With SevenNet-l3i5 (machine-learned potential), we obtain for wurtzite aluminium antimonide (-0.5% equibiaxial strain in (0001)) an energy difference ΔE with respect to the unstrained lattice of 0.402 meV atom⁻¹ and a mean in-plane normal stress in the tension-positive convention of -0.415 GPa.

Calculations on BaSrZr2O6 (space group I-42m) with r2SCAN yield a conduction-band effective mass of 0.71 mₑ.

With PBE, we obtain for NiFe (space group P6̄m2, no. 187) (shear strain of +3% between the [11̄00] and [0001] directions) a total magnetic moment per atom of 1.55 μB per atom. Experimentally, unstrained NiFe (alloy, Fm-3m) has a saturation moment per atom of 1.64 μB (magnetic induction).

Calculations on Ca₂TiSiO₆ (space group Fm3̄m, no. 225) with PW91 yield a formation energy of -3.09 eV/atom.

With r2SCAN, we obtain for diamond-cubic Ge (space group Fd-3m) a ν_H of 0.198, an empirical-model Hv of 8.321 GPa, a polycrystalline longitudinal sound velocity of 5.274 km s⁻¹, a transverse wave speed c_T in a polycrystalline solid of 3.235 km s⁻¹ and a θ_D from the mean sound velocity of 374.4 K. In experiments on it, the Poisson's ratio is 0.278 (close to -s12/s11, cube-axis value), the Vickers hardness is 780 kgf/mm² (diamond), the longitudinal speed of sound is 5400 m/s (low frequency), the transverse speed of sound is 3.18 km/s (298 K, quasi-isotropic) and the Debye temperature is 370 K (diamond).

Calculations on L10 AuCu (space group P4/mmm) with PBEsol yield a density of electronic states g(E) within roughly 0.2 eV on either side of the Fermi level of 0.306 states/eV per atom, a Fermi velocity averaged over the Fermi surface of 10.71 10⁵ m/s, a G_Hill of 37.74 GPa, a Young's modulus (Voigt–Reuss–Hill average) of 105.5 GPa, an elastic constant C11 of 206.8 GPa and an elastic constant C12 of 148.6 GPa. In experiments on AuCu (fcc, Fm-3m), the Young's modulus is 102.97 GPa (polycrystal).

Calculations on hafnium(IV) silicate (space group P2, no. 3) with GLLB-SC yield a theoretical bandgap of 8.34 eV. Experimentally, HfSiO4 (amorphous) has a band gap of 6.0 eV.

With PBE, we obtain for alpha-diplatinum silicide (-1% equibiaxial strain in (001)) a density of electronic states g(E) within roughly 0.2 eV on either side of the Fermi level of 0.251 states/eV per atom, a Fermi velocity averaged over the Fermi surface of 10.61 10⁵ m/s, an energy difference ΔE with respect to the unstrained lattice of 3.083 meV atom⁻¹ and a mean in-plane normal stress in the tension-positive convention of -3.276 GPa.